How well do first-principles methods describe C3H3IO2 (Cmce)?

Volume: calculated: SevenNet-0+D3(BJ) (machine-learned potential) 13.11 Å³/atom; r²SCAN+D3(BJ) 13.34 Å³/atom; HSE06+D3(BJ) 13.4 Å³/atom; r²SCAN+rVV10 13.05 Å³/atom; rVV10 13.2 Å³/atom | lab: 13.97 Å³/atom (213 K, diffraction)